Computed values

Within PBEsol, PbTm3B (Pm-3m) is found to have a volume of 24.2 Å³/atom.

MgNi2Al (Fm-3m) was studied in MACE-MPA-0 (machine-learned potential), where its shear modulus (Hill average) equals 56.07 GPa, its Young's modulus (Hill average) equals 146.2 GPa, its energy relative to the P4/mmm structure equals 12.52 meV/atom, its Poisson's ratio (Hill average) equals 0.304, its longitudinal speed of sound in a polycrystal equals 6.083 km/s and its transverse speed of sound in a polycrystal equals 3.228 km/s.

Experimentally, GeO2 (P42/mnm) has a density of 6.239 g/cm³ (tetragonal, 298 K) and a = 4.396 Å (298 K, X-ray powder diffraction). rutile germanium(IV) oxide (P42/mnm) was studied in r2SCAN, where its density equals 6.197 g/cm³, its mean distance to the nearest neighbour equals 1.881 Å, its lattice constant a equals 4.414 Å, its lattice constant c equals 2.878 Å and its mean distance from the Ge site to its 6 nearest neighbours equals 1.891 Å.

TaRbBr6 (R-3m) was studied in PET-MAD-S 1.6 (machine-learned potential), where its elastic constant C44 equals 6.78 GPa and its Poisson's ratio (Hill average) equals 0.364.

Within MACE-MPA-0 (machine-learned potential), Zn2CdSnO4 (P3m1) (remark: without LO-TO splitting) is found to have a top optical phonon of 512 cm-1.

Within PET-OMAD-S (machine-learned potential), In2Cu3 (Cmce) is found to have a lowest optical phonon at the zone centre (negative if imaginary) of -48.31 cm⁻¹.

NbHfF6 (I4/mmm) was studied in r2SCAN, where its volume equals 17.7 Å³/atom.

Ga3Ra2BaSi3H3 (R3) was studied in HSE06, where its calculated smallest direct gap equals 1.536 eV.

Within PBEsol, MnGe4S5 (I4) (on the lattice of MnGe4Se5) is found to have a hole mass (harmonic mean over directions) of 0.470 m_e, an elastic constant C11 of 42.27 GPa, an elastic constant C12 of -3.62 GPa, an elastic constant C13 of -10.08 GPa, an elastic constant C33 of 60.67 GPa and an elastic constant C44 of -19.01 GPa.

Within PET-OMat-S (machine-learned potential), Zn2AuMgGe (I4mm) (remark: without LO-TO splitting) is found to have a top optical phonon of 232 cm-1.

Rb2AgAsF6 (Fm-3m) was studied in MS1, where its calculated smallest direct gap equals 3.370 eV.

Within r2SCAN, Pd3Cu5Co (Imm2) (at 5 gigapascals) is found to have a density of states within about 0.2 eV of the Fermi level of 0.437 states/eV per atom, a spin polarisation near the Fermi level of -31.30 % and a largest spin moment on one atom of 2.131 μB.

Hf2Zr2NbN5 (R-3m) was studied in r2SCAN+SOC, where its energy of formation equals -1.76 eV/atom.

Sn2Pb2MgTe5 (R3m) was studied in PBEsol, where its energy of formation equals -0.42 eV/atom.

ScCuSeTe (R3m) was studied in LDA, where its volume equals 25.5 Å³/atom.

Cu4PbSrO6 (C2/m) (uniaxial ε_[100] = -4.5%, ε_⊥ = 0) was studied in r2SCAN, where its mean distance to the nearest neighbour equals 1.997 Å, its shortest distance from Sr to its first shell of neighbours equals 2.585 Å and its longest distance from Sr to its first shell of neighbours equals 2.611 Å.